Simulation summary

crystal; space group; system; method; result; experimental value
Ti3S7; P-3; -; r2SCAN+rVV10; "largest atomic moment 0.23 μB; magnetisation 0.00 T; size of the spin polarisation at Fermi level 0.00 %; lead of parallel spins over the best other order -5.7 meV per magnetic atom"; -
CoTa3Ge2C; No. 227; -; DFT-r2SCAN; theoretical band gap 0.0 eV; -
Rb2As2P; No. 69; -; r2SCAN+rVV10; volume 33 Å³ per atom; -
hexagonal dicobalt germanide; No. 194; -; DFT-r2SCAN; volume 12 Å³ per atom; -
NbTiN2; No. 194; -; DFT-r2SCAN; "density 6.94 g/cm³; energy above competing phases 43 meV/atom; cohesive energy 6.77 eV/atom; states at Fermi level 0.60 per eV per atom"; -
SnNaP; No. 160; -; r2SCAN+rVV10; "shear modulus 14 GPa; Young's modulus 37 GPa"; -
SnHf3N2; No. 194; -; DFT-r2SCAN; "shear modulus 113 GPa; Young's modulus 282 GPa"; -
α-disodium molybdate; -; -; DFT-r2SCAN; energy of formation -2.2 eV per atom; formation enthalpy = -1468.1 kJ/mol (298 K)
PdBa2GeSi2; No. 69; -; r2SCAN+rVV10; "shear modulus 34 GPa; Young's modulus 87 GPa"; -
dicobalt silicide (Co2Si); No. 62; -; DFT-r2SCAN; energy of formation -0.3 eV per atom; formation enthalpy = -123 kJ/mol (give or take 0.021, at 298 K, by Knudsen effusion mass spectrometry)
Ir4TaGe; No. 65; -; DFT-r2SCAN; "density 17.94 g/cm³; cohesive energy 7.20 eV/atom; states at Fermi level 0.321 per eV per atom"; -
SnGaI3; No. 148; -; r2SCAN+rVV10; "shear modulus 4 GPa; Young's modulus 12 GPa"; -
Au6NiLi; No. 47; -; DFT-r2SCAN; "density 16.05 g/cm³; energy above competing phases 64 meV/atom; cohesive energy 3.47 eV/atom; states at Fermi level 0.31 per eV per atom"; -
MgSe2; No. 58; -; DD-r2SCANH with spin-orbit coupling; theoretical band gap 2.4 eV; -
CsGaTeS; Cc; -; DFT-r2SCAN; energy of formation -1.1 eV per atom; -
NaGa3Te5; P213; -; r2SCAN+rVV10; "shear modulus 21 GPa; Young's modulus 52 GPa"; NaGa3Te5 (R32): Young's modulus = 33.8 GPa (polycrystal, 94% dense, 295 K, from ultrasonic speeds)
double perovskite AgTlCs2Cl6; -; -; r2SCAN+rVV10; "shear modulus 14 GPa; Young's modulus 37 GPa"; -
BeZn2S3; No. 9; P replacing S; the study of a defect (r2SCAN+rVV10, along one configuration coordinate); "defect's Huang-Rhys factor 9.3; room-temperature width of the acceptor's emission band 0.35 eV"; -
CdN2H6F2; No. 12; -; r2SCAN+D4; energy above competing phases 7 meV/atom; -
Pt7Ni4; No. 2; (10-1) surface plane; DFT-r2SCAN; surface energy 1.9 J/m²; -
Nb2HfTe9; No. 11; -; optB86b-vdW; "density 7.58 g/cm³; energy above competing phases 40 meV/atom; states at Fermi level 0.34 per eV per atom"; -
Be4CdTe5; No. 119; -; DFT-r2SCAN; electronic permittivity by r2SCAN 7.10; -
Mg5Sr7Si8O28; No. 1; -; DFT-r2SCAN; static permittivity 8; -
VAlSiO6; No. 122; -; DFT-r2SCAN; bulk modulus 62 GPa; -